First-principles data

Q: What does HSE give for CaGa2S2Te2 in C2?
A: The calculated direct band gap is 3.338 eV, the harmonic mean of the directional hole effective masses is 0.494 m₀, the arithmetic mean of the Voigt and Reuss shear moduli is 15.43 GPa, the VRH Young's modulus is 39.61 GPa, the polycrystalline Poisson's ratio ν (Hill average) is 0.283 and the longitudinal wave velocity of the polycrystalline aggregate is 3.556 km/s.

Task: estimate the r²SCAN+D3(BJ) result for Br3KRb2 in P-3m1 (remark: doubtful: it includes the strain energy of another functional's geometry).
Answer: E_f -2.15 eV per atom

Task: estimate the r²SCAN result for AlO2V in R-3m (remark: doubtful: the cells may be in different spin or electronic states, so their differences needn't come from the stated change).
Answer: density of states N(E) averaged over approximately EF ± 0.2 eV 0.566 states/eV per atom and average Fermi velocity 2.740 10⁵ m/s

Task: estimate the SCAN result for K2Te in Fm-3m (+4.5% [001] uniaxial strain, lateral dimensions fixed).
Answer: calculated energy band gap 2.44 eV

Task: estimate the r²SCAN result for BeCdHgTe3 in Imm2.
Answer: volume 30.7 Å³/atom

Task: estimate the PBEsol+DMFT result for Cr3Si-type GeV3 (-2.4% strain applied along the [110] axis).
Answer: largest paramagnetic-state d-shell local moment at long times 0.307 Bohr magnetons, maximum short-time (τ = 0) d-shell moment 1.889 Bohr magnetons and quasiparticle mass renormalization 1.321

Task: estimate the GW (G0W0@r²SCAN) result for Al2LiNbO6 in R3.
Answer: calculated energy band gap 5.75 eV

Task: estimate the MACE-MPA-0 (machine-learned potential) result for CuTa5 in P2/m.
Answer: volume 17.2 Å³/atom

Experimentally, unstrained Mn3N2 (I4/mmm) has an ordered moment of 3.4 μB (for Mn, 11 K, neutron powder diffraction).
Task: estimate the r²SCAN result for η-Mn3N2 in I4/mmm (-1.6% strain applied along the [001] axis).
Answer: density of states N(E) averaged over approximately EF ± 0.4 eV 0.307 states/eV per atom, frequency of the highest optical mode at Γ in the computed cell 677.2 cm⁻¹ and maximum site-projected spin moment 3.510 Bohr magnetons

Task: estimate the PET-OMat-S (machine-learned potential) result for GaGeRu in F-43m (remark: without LO-TO splitting).
Answer: highest optical phonon frequency at Γ 176 cm⁻¹

Task: estimate the r²SCAN result for CsRbGeBr4 in I4mm (+2% biaxial strain in the (110) plane).
Answer: strain energy 2.731 meV per atom and average in-plane stress (σxx + σyy)/2 (tensile > 0) 0.557 GPa

Q: What does GGA-PBEsol give for AgCu2Ni9 in C2/m (remark: doubtful: it relaxed to a cell whose proportions differ from the given one's by over 8%)?
A: The volume is 11.1 Å³/atom.